Simulation summary

We ran hybrid DFT (HSE06) on lanthanum bismuth telluride (LaBi3Te6) in P2_1/m and found that its calculated minimum direct band gap is 1.13 eV and its calculated energy gap including spin-orbit interaction is 0.21 eV.
We ran hybrid DFT (HSE06) on beryllium zinc tin arsenide (BeZnSn2As4) in I-4 and found that its calculated minimum direct band gap is 1.15 eV and its calculated energy gap including spin-orbit interaction is 1.03 eV.
We ran DFT (r2SCAN) on cesium strontium telluride (Cs2SrTe2) in Ibam (nonmagnetic calculation) and found that its calculated minimum direct band gap is 2.83 eV.
When wurtzite indium antimonide in P6_3mc is calculated with hybrid DFT (HSE06), the calculated minimum direct band gap is 0.36 eV and the calculated energy gap including spin-orbit interaction is 0.10 eV. Experiment gives InSb (zincblende, F-43m) a band gap of 0.18 eV (298 K) and a band gap of 0.17 eV (300 K).
We ran hybrid DFT (HSE06) on dysprosium bismuth bromide (DyBiBr6) in R3 (remark: 4f levels left out) and found that its calculated minimum direct band gap is 4.60 eV.
We ran r²SCAN+rVV10 on potassium copper zirconium sulfide (KCuZrS3) in Cmcm and found that its calculated minimum direct band gap is 0.83 eV. Experiment gives it an optical gap of 1.4 eV (at an unstated temperature, by diffuse reflectance, on a powder).
When strontium indium oxide (Sr3In2O6) in Pmc2_1 is calculated with hybrid DFT (HSE06), the calculated minimum direct band gap is 3.32 eV.
When yttrium pentaphosphide in P2_1/m is calculated with hybrid DFT (HSE06), the calculated minimum direct band gap is 1.36 eV and the calculated energy gap including spin-orbit interaction is 0.70 eV.
We ran hybrid DFT (HSE06) on SbSe2 in C2/m and found that its calculated minimum direct band gap is 1.12 eV.
We ran DFT (r2SCAN) on cobalt manganese oxide (Co2Mn3O8) in Pmn2_1 and found that its calculated minimum direct band gap is 0.90 eV.
When hexagonal perovskite Ba3MgSb2O9 is calculated with hybrid DFT (HSE06), the calculated minimum direct band gap is 4.82 eV and the calculated energy gap including spin-orbit interaction is 4.82 eV.
When rubidium calcium tantalate in P4/mmm is calculated with hybrid DFT (HSE06), the calculated minimum direct band gap is 4.16 eV, the theoretical density is 6.24 g/cc and the decomposition energy ΔE_d (compound minus competing phases) is 35 meV per atom.